Q: What does PBEsol give for ZrAu2 in I4/mmm, tetragonal?
A: The E_form is -0.6 eV/atom.

Q: What does HSE06 give for HfAu3 in Pmmn, orthorhombic?
A: The E_form is -0.5 eV/atom.

Task: estimate the SCAN result for spinel ZnCr2S4 in Fd-3m.
Answer: E_form -1.1 eV/atom

Task: estimate the PET-OMat (a learned potential that was trained on PBE), at its own relaxed structure and not DFT's result for VCo3 in P63/mmc, hexagonal.
Answer: E_form -0.2 eV/atom

Q: What does revPBE+D3 give for CaCl2-type CaBr2 in Pnnm?
A: The E_form is -2.1 eV/atom.
In experiments on CaBr2 (Pnnm), the formation enthalpy is -683 kJ/mol (CaCl2 type).

Task: estimate the PBE+D3 result for K2S in Fm-3m.
Answer: E_form -1.1 eV/atom
When it is measured, the formation enthalpy is -1.315 eV/atom (powder, 298.15 K, National Bureau of Standards selected value from evaluated thermochemical measurements).

Q: What does MS2 give for Ni2MnGa in Fm-3m?
A: The E_form is -0.3 eV/atom.
Experiment gives it a formation enthalpy of -119 kJ/mol (give or take 0.04, by high-temperature direct reaction calorimetry).

Q: What does r2SCAN give for PbAlO(BO3) in Pnma?
A: The E_form is -2.5 eV/atom.

Task: estimate the BLYP result for LuIr2 in Fd-3m, cubic.
Answer: E_form -0.9 eV/atom

Q: What does AM05 give for AgBiP2Se6 in R-3 (remark: it relaxed far from the starting structure)?
A: The E_form is -0.2 eV/atom.

Q: What does r2SCAN+rVV10, corrected for spin-orbit coupling give for Ga4SnSe7 in Pc, monoclinic?
A: The E_form is -0.7 eV/atom.

Q: What does HSEsol give for AlB2-type CrB2?
A: The E_form is -0.3 eV/atom.
In the lab, it shows a formation enthalpy of -125.5 kJ/mol (hexagonal, 298 K).

Q: What does PBEsol give for Fe2BP3O12 in P63/m, hexagonal?
A: The E_form is -2.0 eV/atom.

Task: estimate the PBE result for LaCuOTe in P4/nmm.
Answer: E_form -1.9 eV/atom

Task: estimate the rev-vdW-DF2 result for monoclinic WO3 in P21/c.
Answer: E_form -2.3 eV/atom
When it is measured, the formation enthalpy is -201.45 kcal/mol (298 K, yellow form).

Task: estimate the r2SCAN0 result for chalcopyrite ZnGeAs2 in I-42d, tetragonal.
Answer: E_form -0.3 eV/atom
Measurements on ZnGeAs2 (I-42d) find a formation enthalpy of -73.2 kJ/mol.

Q: What does vdW-DF2 give for cyanospinel K2Cd(CN)4?
A: The E_form is -0.3 eV/atom.

Q: What does RPBE give for B19 TiPt in Pmma?
A: The E_form is -0.9 eV/atom.

Task: estimate the MS2 result for monazite-type SrCrO4.
Answer: E_form -2.4 eV/atom
Experimentally, it has a formation enthalpy of -1435 kJ/mol, or -2.479 eV/atom (monoclinic).

Task: estimate the RPA result for zinc-blende GaAs in F-43m (on the r2SCAN structure) (remark: from grey As).
Answer: E_form -0.4 eV/atom
As measured, GaAs (F-43m) has a formation enthalpy of -71 kJ/mol (298 K).

Q: What does PBE0 give for γ-InSe?
A: The E_form is -0.7 eV/atom.
In experiments on it, the formation enthalpy is -118 kJ/mol (rhombohedral, 298 K).

Task: estimate the PBE result for orthorhombic PbCl2.
Answer: E_form -1.2 eV/atom
In experiments on it, the formation enthalpy is -359.4 kJ/mol (298 K).

Q: What does vdW-DF2 give for BaPd(IO3)4 in P1?
A: The E_form is -0.8 eV/atom.

Q: What does HSE06+D3 give for witherite (BaCO3) in Pnma?
A: The E_form is -2.4 eV/atom.
Experimentally, it has a formation enthalpy of -1218.8 kJ/mol, or -2.5264 eV/atom (298 K).

Q: What does r2SCAN+D3 give for Ca2ZnSi2O7 in P-421m, tetragonal?
A: The E_form is -3.0 eV/atom.

Q: What does SCAN give for demicheleite-(Br) (BiSBr)?
A: The E_form is -0.5 eV/atom.
When it is measured, the formation enthalpy is -168 kJ/mol, or -0.581 eV per atom (give or take 0.02, at 298 K, from decomposition pressures).

Task: estimate the PBE+D3 result for Sr3Cr2O8 in R-3m, rhombohedral.
Answer: E_form -2.6 eV/atom

Task: estimate the PBE0 result for fluorite-type LaH2.
Answer: E_form -0.8 eV/atom
Experiment gives it a formation enthalpy of -190 kJ/mol.

Task: estimate the r2SCAN+rVV10 result for Ti2Ag in I4/mmm, tetragonal.
Answer: E_form 0.0 eV/atom
In experiments on it, the formation enthalpy is -6.901 kJ/mol (powder, direct synthesis calorimetry).

Task: estimate the PET-OMat (a learned potential that was trained on PBE), at its own relaxed structure and not DFT's result for YGa in Cmcm, orthorhombic.
Answer: E_form -0.7 eV/atom
Experimentally, it has a formation enthalpy of -140 kJ/mol (powder, high-temperature direct synthesis calorimetry).

Task: estimate the r2SCAN result for chalcopyrite AgGaSe2.
Answer: E_form -0.5 eV/atom
Measurements on AgGaSe2 (I-42d) find a formation enthalpy of -0.6203 eV/atom (298 K, EMF).

Q: What does vdW-DF2 give for Sr2Si5N8 in Pmn21, orthorhombic?
A: The E_form is -1.2 eV/atom.